Computed values

yttrium tungsten oxide Y2WO6 (Cmce)
functional: DFT (PBEsol)
average volume per atom: 12.8 Å³ per atom
observed: Y2WO6 (P212121): volume 12.98 Å³/atom (diffraction)

Sc4AlN5 (R-3m)
functional: DFT (PBEsol)
average volume per atom: 10.6 Å³ per atom